Calculated properties

TASK gives VZnAgS4 (#82) a mean electron effective mass of 0.53 electron masses.
vdW-DF3-opt1 predicts that IrCoSb2Te2 (#4) (remark: doubtful) has a hole mass (harmonic mean over directions) of 0.291 m_e.
revTPSS gives NbRhCu (I4mm) (remark: doubtful: it includes the strain energy of another functional's geometry) a formation energy of -0.17 eV per atom.
DD-r2SCANH gives Sr2MgSb2 (Cmc21) (-1.6% uniaxial strain along [001]) a calculated band gap of 1.66 eV.
DFT (PBEsol) predicts that ordered Hg0.75Zn0.25Se0.75Te0.25 (#6) has a volume of 28.5 Å³ per atom.
GW (G0W0 from r2SCAN) predicts that MgAs2 (I4122) has a calculated band gap of 1.61 eV.
WC gives YLiTe2 (#156) a hole mass (harmonic mean over directions) of 0.342 m_e.
r2SCAN meta-GGA predicts that Pd6ScSb (#123) has a calculated band gap of 0.00 eV.
vdW-DF2 gives Pt2ScLaMg (#22) a density of states within about 0.4 eV of the Fermi level of 0.835 states/eV per atom.
optB88-vdW gives HfCrAg (P4/nmm) (on the lattice of HfNbAg) a calculated band gap of 0.00 eV.
PET-OMAD-S (machine-learned potential) gives SrMg5Bi4 (P-3m1) a bulk modulus of 36 GPa.
DFT-LDA gives PdSbAs (#31) a density of states within about 0.2 eV of the Fermi level of 0.396 states/eV per atom.
rev-vdW-DF2 predicts that Ni2CoPt6Mg3 (#12) (remark: doubtful: it includes the strain energy of another functional's geometry) has an energy of mixing from MgPt2Ni and MgPt2Co in the Cmmm structure of 0.822 meV/atom.
DD-r2SCANH predicts that AuCaSrSb (#216) (+1.5% uniaxial strain along [100]) has a calculated smallest direct gap of 0.898 eV.
MACE-MPA-0 (machine-learned potential) gives In3Nb2HfTi6 (#65) a volume of 18.9 Å³ per atom.
GFN1-xTB (tight binding) gives ordered Ga0.5Al0.5P (#160) (-0.75% biaxial strain in the (0001) plane) an energy relative to the unstrained cell of 1.195 meV/atom and a mean in-plane stress, positive in tension of -1.189 GPa.
r2SCAN meta-GGA predicts that ordered Cd0.5Hg0.5S0.25Te0.75 (#25) has a lowest optical phonon at the zone centre (negative if imaginary) of 17.55 cm⁻¹, a mean lattice thermal conductivity at 300 K of 0.705 W/(m K) and a mean lattice thermal conductivity at 300 K with a single isotope of each element of 0.707 W/(m K).
HSE06 hybrid DFT predicts that Ag5Ba (#216) has a volume of 22.6 Å³ per atom. In experiments on Ag5Ba (P6/mmm), the volume is 22.42 Å³/atom (diffraction).
DFT (PBEsol) predicts that FeEu2H6 (#225) (-1% biaxial strain in the (001) plane) has a density of 6.823 g/cm³, a mean distance to the nearest neighbour of 1.811 Å, a shortest distance from Fe to its first shell of neighbours of 1.614 Å, a longest distance from Fe to its first shell of neighbours of 1.615 Å and a strain normal to the (001) plane of 0.575 %.
PET-OMat-S (machine-learned potential) predicts that inverse Heusler Fe2CoSi (F-43m) has a lowest optical phonon at the zone centre (negative if imaginary) of 256.2 cm⁻¹.
BLYP predicts that SnTaV2 (#63) (-0.75% biaxial strain in the (001) plane) has a density of states within about 0.2 eV of the Fermi level of 0.898 states/eV per atom.
DFT (PBEsol) gives Ba3HfZrTiO9 (P3m1) (+1% biaxial strain in the (0001) plane) (remark: without LO-TO splitting) a highest zone-center phonon frequency of 771 cm⁻¹.
HISS+SOC gives L12 SnPt3 (#221) (+1% biaxial strain in the (111) plane, other dimensions held) a lowest optical phonon at the zone centre (negative if imaginary) of 91.84 cm⁻¹.
LAK predicts that HgLi2Br2I2 (#1) has a calculated band gap of 2.72 eV.
r2SCAN meta-GGA gives white tin (Sn) (-2% biaxial strain in the (110) plane) a calculated band gap of 0.00 eV. Experimentally, unstrained Sn (I41/amd) has a band gap of 0 eV (a metal, no gap).
PBEsol+D3(BJ) gives antifluorite Mg2Si (-1.5% biaxial strain in the (110) plane) a volume of 19.8 Å³ per atom. In experiments on unstrained Mg2Si (Fm-3m), the volume is 21.34 Å³/atom (diffraction).
HSE06 hybrid DFT predicts that Ga4BAs5 (#119) (on the lattice of Ga4BP5) has a calculated band gap of 1.01 eV.
rMS-RPBEl gives RuPt3Ni2 (P3m1) a density of states within about 0.2 eV of the Fermi level of 1.058 states/eV per atom, a spin polarisation near the Fermi level of -28.09 % and a largest spin moment on one atom of 1.015 μB.
DFT (PBEsol) predicts that K3Ag3Sb2 (R-3m) (remark: doubtful) has a hole mass (harmonic mean over directions) of 0.534 m_e.
HISS gives CuC2N3 (#63) (-1% biaxial strain in the (010) plane) a calculated band gap of 4.43 eV.
LC-ωPBE gives LuSb2O4Cl (#123) (+2.4% biaxial strain in the (100) plane) a calculated smallest direct gap of 7.099 eV.
HISS+SOC predicts that BiNaOTe (#129) has a mean electron effective mass of 0.20 electron masses.